LiYbW2O8 (P2/c): theory against experiment

Density
- lab: 7.89 g/cm³ (single crystal, X-ray density)
- calculated, r2SCAN: 7.83 g/cm³

Volume
- lab: 11.82 Å³/atom (diffraction)
- calculated, PBE0: 12.05 Å³/atom
- calculated, LDA: 11.45 Å³/atom
- calculated, PBE+U: 12.46 Å³/atom
- calculated, PBEsol: 11.91 Å³/atom
- calculated, HSE06: 12.06 Å³/atom
- calculated, r²SCAN+rVV10: 11.74 Å³/atom
- calculated, B3LYP: 12.41 Å³/atom
- calculated, r²SCAN+D4: 11.83 Å³/atom
- calculated, r2SCAN: 11.94 Å³/atom
- calculated, revPBE+D3: 12.13 Å³/atom
- calculated, r²SCAN+D3: 11.78 Å³/atom
- calculated, RPBE: 12.99 Å³/atom
- calculated, PBE: 12.47 Å³/atom
- calculated, revPBE: 12.87 Å³/atom